First-principles data

RhCo₂Al₄ (10-11) surface [#166], 10.4 Å film
functional: HSE12
average DOS within approximately ±0.2 eV of the Fermi level: 0.239 states/eV per atom
spin polarisation near the Fermi level: -1.74 %
largest atomic spin magnetic moment: 1.858 μ_B

Ca₅Ag₄Zn (1 0 1) surface [#123], 14.3 Å film
functional: HSE06
WF: 3.20 eV

NbS₂, vanadium substitutional on Nb in a sheet, 1 in 12
functional: PBEsol
a: 3.313 Å
height difference Δz between the highest and lowest atoms: 3.091 Å
average bond length at the dopant site (6 nearest neighbors): 2.376 Å
relative change in area per atom: -0.674 %

CdHg2ZnS4 [I-42m], (100) surface, 8.6 Å film
functional: r2SCAN
E_vac − E_VBM: 6.45 eV

CoNiB [#43]
functional: HSE06
average DOS within approximately ±0.4 eV of the Fermi level: 0.404 states/eV per atom

Cd2SnO4 [C2/m], neutral Cd vacancy, 28-atom cell
functional: r2SCAN
calculated maximum bandgap in the neighbourhood of the Fermi energy: 0.582 eV
calculated HOMO-LUMO energy gap ΔEHL: 0.000 eV

In₅GaAl₂N₄P₄ [#6]
functional: PET-OMAD-S (machine-learned potential)
longitudinal wave speed cL in a polycrystal: 5.498 km s⁻¹
speed of sound (shear waves, polycrystal): 2.888 km s⁻¹
Debye temperature (elastic): 365.2 K

Ta₃WO₆ [#146], Hf substitutional on Ta (site 3 of 3), 1 in 12
functional: LDA
remark: doubtful: it includes the strain energy of another functional's geometry
ΔE_sub: -1.68 eV

SrPtGe [P213], (001) surface, 13.2 Å film
functional: HSE06
remark: doubtful: it includes the strain energy of another functional's geometry
surface energy γ: 1.07 J/m²

In₃P₂As [#9]
functional: PBEsol
calculated minimum direct energy gap: 0.226 eV

Sc₃GaAlN₅ (0 1 0) surface [#44], 4.4 Å film
functional: HSE06
mean NN distance: 2.089 Å
z_max − z_min of the slab's atomic positions: 2.696 Å
shortest interatomic contact: 1.997 Å

Ta6NbVC4 [P3m1], neutral V interstitial, 48-atom cell, from the pure elements
functional: r2SCAN
E_form: 3.44 eV

In₃Ga₃S₈ [#44], neutral In-site vacancy (6-fold site), 28-atom cell
functional: HSE06
average DOS within approximately ±0.4 eV of the Fermi level: 0.098 states/eV per atom

SnHgSe2 [R3m], sheet, 2 layers
functional: LDA
calculated bandgap energy: 0.00 eV

Zr₃NiCu₂Al₃ [#157], neutral Cu self-interstitial, 27-atom cell
functional: HSE06
average DOS within approximately ±0.4 eV of the Fermi level: 0.382 states/eV per atom

Ti₅Se₄ [#87]
functional: r2SCAN
formation energy per atom: -1.19 eV per atom

MgZnW₂O₈ [#3]
functional: PET-OMAD-S (machine-learned potential)
volume per atom: 11.0 Å^3/atom

zinc-blende GaN [F-43m]
functional: r2SCAN
volume per atom: 11.4 Å^3/atom
observed: GaN (P63mc): volume 11.52 Å³/atom (diffraction)

Co3PtNi3 [P63/m]
functional: r2SCAN+rVV10
average DOS within approximately ±0.4 eV of the Fermi level: 0.915 states/eV per atom
spin polarisation near the Fermi level: -67.95 %
largest atomic spin magnetic moment: 2.043 μ_B

Ta5Co [Cmmm], (010) surface, 6.6 Å film
functional: r2SCAN
mean NN distance: 2.654 Å
z_max − z_min of the slab's atomic positions: 4.445 Å
shortest interatomic contact: 2.553 Å

Fe₂Al₃Si [#227], Ge substitutional on Si, 1 in 4
functional: r2SCAN-L
average DOS within approximately ±0.4 eV of the Fermi level: 0.581 states/eV per atom

Mn4AuC2As [P-6m2]
functional: MACE-MPA-0 (machine-learned potential)
elastic stiffness coefficient c44: 30.31 GPa
νH: 0.297
longitudinal wave speed cL in a polycrystal: 4.066 km s⁻¹
speed of sound (shear waves, polycrystal): 2.187 km s⁻¹
Debye temperature (elastic): 318.1 K

Mg2RhAu [P4/mmm], Zn substituting for Au, 1 in 8
functional: HSE06
average DOS within approximately ±0.4 eV of the Fermi level: 0.243 states/eV per atom

Au6Cu5In, (001) film, about 13 Å thick ({110} on the underlying cubic axes), with Pt for the outermost Au
functional: r2SCAN
average DOS within approximately ±0.2 eV of the Fermi level: 0.340 states/eV per atom